[DFT (r2SCAN)] rock-salt SnTe, 1.5 GPa: a = 6.304 Å, calculated density = 6.532 g/cm^3, average nearest-neighbor distance = 3.152 Å, minimum first-shell distance around Sn = 3.152 Å, longest Sn–neighbour distance in the first coordination sphere = 3.152 Å, relative volume change = -3.137 %; vs experiment: SnTe (cubic, Fm-3m) at ambient pressure: a = 6.298 Å, density = 6.5 g/cm³ (298 K)
[PET-OMAD-S (machine-learned potential)] orthorhombic IrSi: formation energy from the elements = -0.73 eV atom⁻¹; vs experiment: formation enthalpy = -129 kJ/mol